{"compound": "tetragonal Ta3S2", "space_group": "I4/mmm, No. 139", "method": "r2SCAN+D3(BJ)", "a-axis lattice constant [Å]": 3.304, "length of lattice vector c [Å]": 15.60, "ρ [g/cm^3]": 11.84, "mean nearest-neighbour distance [Å]": 2.567, "average distance from S to its 5 nearest neighbors [Å]": 2.567}
{"compound": "rhombohedral In4PAs2Sb", "space_group": "R3m, No. 160", "method": "PBEsol", "a-axis lattice constant [Å]": 4.344, "length of lattice vector c [Å]": 42.66, "ρ [g/cm^3]": 5.443, "mean nearest-neighbour distance [Å]": 2.628}
{"compound": "tetragonal HfOS", "space_group": "P4/nmm, No. 129", "method": "r2SCAN", "a-axis lattice constant [Å]": 3.555, "length of lattice vector c [Å]": 6.336, "ρ [g/cm^3]": 9.396, "mean nearest-neighbour distance [Å]": 2.360}
{"compound": "W2GaC", "space_group": "P63/mmc", "method": "r2SCAN", "a-axis lattice constant [Å]": 3.059, "length of lattice vector c [Å]": 13.07, "ρ [g/cm^3]": 14.09, "mean nearest-neighbour distance [Å]": 2.274, "minimum distance from C to its nearest neighbors [Å]": 2.118, "distance from carbon to the furthest atom in its first coordination sphere [Å]": 2.118}
{"compound": "YZrIr2Al", "space_group": "F222", "method": "r2SCAN", "a-axis lattice constant [Å]": 5.833, "b-axis length [Å]": 5.836, "length of lattice vector c [Å]": 11.68, "ρ [g/cm^3]": 9.882, "mean nearest-neighbour distance [Å]": 2.723, "average distance from Al to its 8 nearest neighbors [Å]": 2.773}
{"compound": "Mg3ZnO4", "space_group": "R-3m", "system": "-1% uniaxial strain along [0001]", "method": "r2SCAN", "a-axis lattice constant [Å]": 2.989, "length of lattice vector c [Å]": 28.89, "ρ [g/cm^3]": 4.510, "mean nearest-neighbour distance [Å]": 2.096, "minimum distance from O to its nearest neighbors [Å]": 2.085, "distance from oxygen to the furthest atom in its first coordination sphere [Å]": 2.130}
{"compound": "rhombohedral CdSn2As2", "space_group": "R-3m, No. 166", "method": "r2SCAN+rVV10", "a-axis lattice constant [Å]": 4.044, "length of lattice vector c [Å]": 25.66, "ρ [g/cm^3]": 6.851, "mean nearest-neighbour distance [Å]": 2.780}
{"compound": "trigonal WMoSi2C4", "space_group": "P3m1, No. 156", "method": "r2SCAN", "a-axis lattice constant [Å]": 3.101, "length of lattice vector c [Å]": 11.04, "ρ [g/cm^3]": 6.940, "mean nearest-neighbour distance [Å]": 1.922, "minimum distance from C to its nearest neighbors [Å]": 1.881, "distance from carbon to the furthest atom in its first coordination sphere [Å]": 2.118}
{"compound": "tetragonal SnSSe", "space_group": "I41md, No. 109", "method": "r2SCAN", "a-axis lattice constant [Å]": 7.556, "length of lattice vector c [Å]": 10.69, "ρ [g/cm^3]": 5.000, "mean nearest-neighbour distance [Å]": 2.628, "minimum distance from S to its nearest neighbors [Å]": 2.594, "distance from sulfur to the furthest atom in its first coordination sphere [Å]": 2.612}
{"compound": "orthorhombic CuGeO3", "space_group": "Pmma", "method": "r2SCAN+D3(BJ)", "remark": "not the ground state", "a-axis lattice constant [Å]": 8.248, "b-axis length [Å]": 2.937, "length of lattice vector c [Å]": 4.845, "ρ [g/cm^3]": 5.212, "mean nearest-neighbour distance [Å]": 1.788, "minimum distance from Cu to its nearest neighbors [Å]": 1.933, "experimental value": "a = 8.47 Å (295 K, b of the source's Pbmm setting, on the paper's own axes), density = 5.11 g/cm³"}
{"compound": "orthorhombic Y2Si", "space_group": "Cmcm, No. 63", "method": "r2SCAN", "a-axis lattice constant [Å]": 4.186, "b-axis length [Å]": 11.66, "length of lattice vector c [Å]": 6.423, "ρ [g/cm^3]": 4.362, "mean nearest-neighbour distance [Å]": 2.935}
{"compound": "orthorhombic Ti3MoSi2Ge2", "space_group": "Pmm2, No. 25", "method": "PBEsol", "a-axis lattice constant [Å]": 3.018, "b-axis length [Å]": 8.179, "length of lattice vector c [Å]": 4.878, "ρ [g/cm^3]": 6.081, "mean nearest-neighbour distance [Å]": 2.631}
{"compound": "orthorhombic Al4GeHfO10", "space_group": "Amm2, No. 38", "system": "external pressure of 5 GPa", "method": "HSE06", "a-axis lattice constant [Å]": 9.767, "b-axis length [Å]": 3.567, "length of lattice vector c [Å]": 9.349, "ρ [g/cm^3]": 5.293, "mean nearest-neighbour distance [Å]": 1.836, "minimum distance from Al to its nearest neighbors [Å]": 1.781}
{"compound": "Ba2WO5", "space_group": "Pnma", "system": "+2% uniaxial strain along [001]", "method": "r2SCAN", "a-axis lattice constant [Å]": 7.378, "b-axis length [Å]": 5.706, "length of lattice vector c [Å]": 11.77, "ρ [g/cm^3]": 7.221, "mean nearest-neighbour distance [Å]": 2.098, "minimum distance from O to its nearest neighbors [Å]": 1.836, "experimental value": "Ba2WO5 (Pnma): a = 7.383, b = 5.714, c = 11.47 Å (single crystal, single-crystal X-ray diffraction, on the paper's own axes)"}
{"compound": "rhombohedral Zr3S2Se4", "space_group": "R3, No. 146", "method": "r2SCAN+D3(BJ)", "a-axis lattice constant [Å]": 6.489, "length of lattice vector c [Å]": 18.25, "ρ [g/cm^3]": 4.893, "mean nearest-neighbour distance [Å]": 2.617, "minimum distance from Se to its nearest neighbors [Å]": 2.687, "distance from selenium to the furthest atom in its first coordination sphere [Å]": 2.696}
{"compound": "trigonal GeSi6C", "space_group": "P3m1, No. 156", "system": "+1.5% (0001) biaxial strain", "method": "r2SCAN", "a-axis lattice constant [Å]": 3.729, "length of lattice vector c [Å]": 12.25, "ρ [g/cm^3]": 2.850, "mean nearest-neighbour distance [Å]": 2.233, "minimum distance from Si to its nearest neighbors [Å]": 2.220, "distance from silicon to the furthest atom in its first coordination sphere [Å]": 2.364}